optB88-vdW predicts that ZrTiN2 (P4/mmm, no. 123) has a mean atomic volume of 11.0 Å3/atom. PET-MAD-S 1.6 (machine-learned potential) gives Mo2CSi (R-3m, no. 166) a mean atomic volume of 12.7 Å3/atom. GGA-PBEsol gives yttrium platinum bismuthide (YPtBi) (F-43m, no. 216) a mean atomic volume of 24.5 Å3/atom. PET-OMAD-S (machine-learned potential) gives Al2GaN3 (Cm, no. 8) a mean atomic volume of 10.8 Å3/atom. GGA-PBEsol predicts that Pt10GaAlP2 (Pmmm, no. 47) (uniaxial [100] strain of +1.5%) has a mean atomic volume of 14.9 Å3/atom. SevenNet-0+D3(BJ) (machine-learned potential) predicts that Zr3HfO8 (P-4m2) has a mean atomic volume of 11.4 Å3/atom. SevenNet-l3i5 (machine-learned potential) gives Pt2Pd4GeSi2 (Amm2, no. 38) (uniaxial [001] strain of +0.8%) a mean atomic volume of 15.1 Å3/atom. rev-vdW-DF2 predicts that CaHfAu2Sn4 (P4/mmm, no. 123) has a mean atomic volume of 23.4 Å3/atom. GGA-PBE gives Ba2SnTiO6 (P4/mmm, no. 123) (starting from the P4/mmm structure) a mean atomic volume of 13.8 Å3/atom. PET-OMat-S (machine-learned potential) gives CaLaPd4Ge4 (C2/m, no. 12) (uniaxial [010] strain of -1.5%) a mean atomic volume of 19.5 Å3/atom. GGA-PBE gives Li3Ag3Sn2 (Pmm2, no. 25) (under biaxial strain of -1.5% in the (001) plane) a mean atomic volume of 18.1 Å3/atom. PET-OMAD-S (machine-learned potential) gives NbP (I41md) (+1.6% biaxial strain in the (001) plane) a mean atomic volume of 15.8 Å3/atom. DFT-LDA gives tantalum nitride (TaN) (P63/mmc, no. 194) a mean atomic volume of 10.3 Å3/atom. Experiment gives it a volume of 9.89 Å³/atom (diffraction). GFN1-xTB (tight binding) predicts that h-boron nitride (uniaxial [11-20] strain of -2%) has a mean atomic volume of 9.1 Å3/atom. Experimentally, unstrained BN (P63/mmc) has a volume of 9.04 Å³/atom (diffraction). SevenNet-l3i5 (machine-learned potential) gives PdNi (R-3m, no. 166) (uniaxial [11-20] strain of -1.5%) a mean atomic volume of 13.4 Å3/atom. MACE-MPA-0 (machine-learned potential) predicts that Na2Hg2CSe (P-6m2, no. 187) has a mean atomic volume of 22.8 Å3/atom. GGA-PBE predicts that NbTi3O8 (C222, no. 21) has a mean atomic volume of 12.1 Å3/atom. PBE+U gives Ba6VMn3O14 (Amm2) a mean atomic volume of 14.3 Å3/atom. r²SCAN gives rutile-type calcium bromide (at 3 gigapascals) a mean atomic volume of 31.0 Å3/atom. In experiments on CaBr2 (Pnnm) at ambient pressure, the volume is 32.74 Å³/atom (diffraction). optB88-vdW predicts that manganese phosphide (MnP) (P63/mmc, no. 194) (remark: not the ground state; doubtful) has a mean atomic volume of 13.0 Å3/atom. When MnP (Pnma) is measured, the volume is 12.34 Å³/atom (diffraction). r²SCAN predicts that GeSi3 (P-4m2, no. 115) (under biaxial strain of -4.5% in the (001) plane) has a mean atomic volume of 19.6 Å3/atom. SevenNet-0 (machine-learned potential) gives Sr2HfPbO6 (P4/mmm, no. 123) a mean atomic volume of 14.9 Å3/atom. r²SCAN gives Ru3Pd2Ge2Si3 (Cmmm, no. 65) a mean atomic volume of 13.5 Å3/atom. DFT-LDA gives TaNbC2 (Fd-3m) a mean atomic volume of 10.8 Å3/atom. GGA-PBE gives Sn3Ge5 (P3m1, no. 156) a mean atomic volume of 28.7 Å3/atom. PBE+U gives EuNi9In2 (P4/mbm, no. 127) a mean atomic volume of 14.0 Å3/atom. GGA-PBE gives GaAlAs2 (C222, no. 21) (under biaxial strain of +3% in the (010) plane) a mean atomic volume of 24.5 Å3/atom. GGA-PBE gives AgIn3 (P-6m2) a mean atomic volume of 24.6 Å3/atom. rigid-ion Morse (force field) gives bunsenite (nickel(II) oxide) (under biaxial strain of -1.6% in the (110) plane) (remark: not the ground state) a mean atomic volume of 9.0 Å3/atom. Measurements on unstrained NiO (Fm-3m) find a volume of 9.08 Å³/atom (diffraction). GGA-PBE predicts that Na2MoO4 (Cmcm) has a mean atomic volume of 15.7 Å3/atom. In experiments on Na2MoO4 (Fd-3m), the volume is 13.50 Å³/atom (298 K, diffraction). r²SCAN predicts that ScInAl2N4 (P3m1, no. 156) (at 4.5 gigapascals) has a mean atomic volume of 12.3 Å3/atom. GFN1-xTB (tight binding) gives Pb3GeSe4 (P4/mmm) a mean atomic volume of 24.2 Å3/atom.